Computed values

| compound | symmetry | system | theory | remark | result | lab value |
|---|---|---|---|---|---|---|
| potassium copper carbide KCuC2 | P4/mmm | - | HSE06 hybrid DFT | - | m_e* 0.57 mₑ | - |
| Cr4AsP | P4/nmm | 2 + 2 superlattice | DFT-LDA | not the ground state | calculated electronic band gap 0.0 eV | - |
| intermetallic CoCu2Ni2 | I4mm | - | DFT (PBEsol) | - | D_calc 9.384 g cm⁻³; ⟨d_NN⟩ 2.443 Å; cell length a 2.467 Å; c lattice constant 17.64 Å; average distance from Cu to its 12 nearest neighbors 2.489 Å | - |
| cubic CaSiO3 perovskite | Pm-3m | - | rMGGAC | - | calculated electronic band gap 5.3 eV | - |
| MgAlY6C2 | P4/mmm | 2 + 2 superlattice | r2SCAN+D3(BJ)-ATM | - | ΔH_f -0.5 eV/atom | - |
| MnCu2Ag2ZnAl2 | P4/mmm | 2 + 2 superlattice | PET-OMat-S (machine-learned potential) | - | Hill shear modulus 31.22 GPa; Hill Young's modulus E_H 85.15 GPa; elastic constant C11 163.6 GPa; elastic constant C12 52.76 GPa; elastic constant C13 99.58 GPa; elastic constant C33 109.1 GPa | - |
| Ti2Ni2SiGe | Pmc21 | 4 + 4 superlattice | r2SCAN meta-GGA | - | average distance from Ge to its 9 nearest neighbors 2.513 Å | - |
| Y2Co3RuSi2Ge2 | Pmm2 | 1 + 1 superlattice | DFT (PBEsol) | doubtful | net spin moment 0.0 μB per atom | - |
| tin lead oxide SnPbO2 | Pm | 1 + 1 superlattice | r2SCAN+rVV10 | - | D_calc 8.061 g cm⁻³; ⟨d_NN⟩ 2.153 Å; cell length a 3.661 Å; cell length b 3.417 Å; c lattice constant 5.896 Å; interaxial angle β in the conventional cell 91.45 degrees | - |
| ordered AlAs0.5P0.5 | P-6m2 | 1 + 1 superlattice | PET-MAD-S 1.6 (machine-learned potential) | - | Hill shear modulus 34.95 GPa; Hill Young's modulus E_H 93.52 GPa; maximum zone-centre vibrational frequency of the computational cell 402.1 cm⁻¹; Poisson's ratio (Voigt–Reuss–Hill average) 0.338; polycrystalline P-wave velocity 6.062 km s⁻¹; polycrystalline transverse sound velocity 3.001 km s⁻¹ | - |
| sphalerite (ZnS) | - | - | r2SCAN+D3(BJ) | - | atomic volume 19 Å³ per atom | volume = 19.78 Å³/atom (diffraction) |
| zirconium tantalum molybdenum sulfide ZrTa2MoS8 | Cm | - | rev-vdW-DF2 | - | ΔH_f -1.2 eV/atom | - |